Calculated properties

At the DFT-LDA level, BaSrRuTiO6 in P4/nmm shows a magnetic moment of 0.04 μB per atom.

According to DFT-LDA, the cadmium zinc oxide CdZnO2 in P3m1 (+2.25% biaxial strain in the (0001) plane, other dimensions held) has a lowest optical phonon at the zone centre (negative if imaginary) of 59.88 cm⁻¹.

According to GGA-PBE, CsCl-type CsH (+1.5% shear strain between [110] and [001]) has a hole mass (harmonic mean over directions) of 0.484 m_e, an energy relative to the unstrained cell of 0.068 meV/atom and a shear stress of 0.056 GPa.

According to GGA-PBEsol, orthorhombic InS in Pnnm has a lattice constant a of 4.357 Å, a lattice constant b of 10.70 Å, a lattice constant c of 3.952 Å, a density of 5.294 g/cm³, a mean distance to the nearest neighbour of 2.517 Å and a shortest distance from In to its first shell of neighbours of 2.517 Å. Experiment gives InS (Pnnm) a = 4.451, b = 10.65, c = 3.946 Å (orthorhombic, single crystal, 275 K, single-crystal X-ray diffraction, on the paper's own axes) and a density of 5.18 g/cm³.

At the DFT-LDA level, Li2ZrTeO6 in R3 (remark: doubtful) shows a hole mass (harmonic mean over directions) of 2.535 m_e.

At the DFT-LDA level, Al2O2Se in I4/mmm shows a formation energy of -2.06 eV per atom.

According to GGA-PBE, MnFeC2O6 in R-3 has a largest spin moment on one atom of 4.194 μB.

At the PET-OMat-S (machine-learned potential) level, intermetallic Mn3Co3Sn2 in P-4m2 shows a lowest optical phonon at the zone centre (negative if imaginary) of 92.44 cm⁻¹.